{"compound": "Sc2SbS", "space_group": "R-3m", "system": "(10-10) surface, 9.9 Å film", "method": "DFT-PBEsol", "N(E) within ~0.2 eV of E_F [states/eV per atom]": 0.569}
{"compound": "(110) AlCoTa4 surface", "space_group": "No. 124", "system": "film thickness 8.8 Å", "method": "hybrid DFT (HSE06)", "N(E) within ~0.2 eV of E_F [states/eV per atom]": 0.726}
{"compound": "Ta2CN", "space_group": "No. 187", "method": "MS1", "N(E) within ~0.2 eV of E_F [states/eV per atom]": 0.495}
{"compound": "BaMn2Ge2", "space_group": "I4/mmm", "method": "HSEsol", "N(E) within ~0.2 eV of E_F [states/eV per atom]": 0.333, "spin polarisation of the electronic states near the Fermi level [%]": 36.05, "largest atomic spin magnetic moment [μ_B]": 3.924, "experiment": "ordered moment = 3.66 μB (for Mn, 2 K, neutron powder diffraction)"}
{"compound": "(100) VLiF4 surface", "space_group": "No. 65", "system": "film thickness 9.6 Å", "method": "DFT-PBEsol", "N(E) within ~0.2 eV of E_F [states/eV per atom]": 0.681, "spin polarisation of the electronic states near the Fermi level [%]": 100, "largest atomic spin magnetic moment [μ_B]": 2.071}
{"compound": "(100) Pd8Nb surface", "space_group": "No. 139", "system": "film thickness 16.5 Å", "method": "hybrid DFT (HSE06)", "N(E) within ~0.2 eV of E_F [states/eV per atom]": 0.465}
{"compound": "Pt2FeTi", "system": "slab cut parallel to the (100) plane, t_film ≈ 8 Å, surface ∥ parent {110}_tet, Ni replacing the outermost Fe", "method": "DFT-PBEsol", "remark": "doubtful", "N(E) within ~0.2 eV of E_F [states/eV per atom]": 0.950, "spin polarisation of the electronic states near the Fermi level [%]": -37.68, "largest atomic spin magnetic moment [μ_B]": 2.355}
{"compound": "ZrSc3", "system": "slab cut parallel to the (0001) plane, ~8 Å thick", "method": "WC", "N(E) within ~0.2 eV of E_F [states/eV per atom]": 1.754}
{"compound": "Ga2Zn2Sc", "space_group": "No. 139", "method": "DFT (r2SCAN)", "N(E) within ~0.2 eV of E_F [states/eV per atom]": 0.212}
{"compound": "(110) PdNbZr2 surface", "space_group": "No. 123", "system": "film thickness 4.7 Å", "method": "DFT-PBEsol", "remark": "doubtful", "N(E) within ~0.2 eV of E_F [states/eV per atom]": 1.359}
{"compound": "(11-20) CaSrSi4 surface", "space_group": "No. 164", "system": "film thickness 7.8 Å", "method": "DFT-PBEsol", "N(E) within ~0.2 eV of E_F [states/eV per atom]": 0.365}
{"compound": "Al4GaN2As3", "space_group": "No. 160", "method": "r2SCAN+rVV10+SOC", "N(E) within ~0.2 eV of E_F [states/eV per atom]": 0.059}
{"compound": "(100) NiRhNb surface", "space_group": "No. 38", "system": "film thickness 9.6 Å", "method": "MS0", "N(E) within ~0.2 eV of E_F [states/eV per atom]": 0.725}
{"compound": "Co2BaN2", "system": "slab cut parallel to the (101) plane, around 8 Å in thickness, indices relative to the ordered structure's axes, outermost Co exchanged for Fe", "method": "WC", "N(E) within ~0.2 eV of E_F [states/eV per atom]": 0.573, "spin polarisation of the electronic states near the Fermi level [%]": -12.04, "largest atomic spin magnetic moment [μ_B]": 1.614}
{"compound": "AlNi5", "system": "slab cut parallel to the (010) plane, around 11 Å thick, {110} surface in the parent cubic setting, substitutional Pt on the outermost Ni sites", "method": "DFT (r2SCAN)", "N(E) within ~0.2 eV of E_F [states/eV per atom]": 0.795, "spin polarisation of the electronic states near the Fermi level [%]": -56.38, "largest atomic spin magnetic moment [μ_B]": 0.663}
{"compound": "CoMoTaTi", "space_group": "No. 216", "method": "N12", "remark": "doubtful", "N(E) within ~0.2 eV of E_F [states/eV per atom]": 0.595}
{"compound": "ZnTi2Ge3", "space_group": "No. 38", "method": "SG4", "N(E) within ~0.2 eV of E_F [states/eV per atom]": 0.511}
{"compound": "AuMgSr2", "system": "slab cut parallel to the (110) plane, around 8 Å in thickness, indices relative to the ordered structure's axes, outermost Au exchanged for Ag", "method": "DFT-PBEsol", "remark": "doubtful", "N(E) within ~0.2 eV of E_F [states/eV per atom]": 0.879}
{"compound": "Co2CsS2", "space_group": "No. 139", "method": "vdW-DF-cx+SOC", "N(E) within ~0.2 eV of E_F [states/eV per atom]": 0.800, "largest atomic spin magnetic moment [μ_B]": 0.699, "max. abs. orbital moment on a single atom [μ_B]": 0.003}
{"compound": "TaVB3", "space_group": "Cmcm", "method": "DFT (r2SCAN)", "N(E) within ~0.2 eV of E_F [states/eV per atom]": 0.319}
{"compound": "InPd2Ti", "space_group": "No. 194", "method": "DFT-PBEsol", "N(E) within ~0.2 eV of E_F [states/eV per atom]": 0.395}
{"compound": "(001) Co2Mo surface", "space_group": "No. 63", "system": "film thickness 8.2 Å", "method": "WC", "N(E) within ~0.2 eV of E_F [states/eV per atom]": 1.302, "spin polarisation of the electronic states near the Fermi level [%]": -19.71, "largest atomic spin magnetic moment [μ_B]": 0.934}
{"compound": "(110) CoMoNb2 surface", "space_group": "No. 123", "system": "film thickness 6.7 Å", "method": "DFT (r2SCAN)", "N(E) within ~0.2 eV of E_F [states/eV per atom]": 0.866, "spin polarisation of the electronic states near the Fermi level [%]": -11.42, "largest atomic spin magnetic moment [μ_B]": 1.665}
{"compound": "In3TiZr4", "space_group": "No. 139", "method": "HSE03", "N(E) within ~0.2 eV of E_F [states/eV per atom]": 0.827}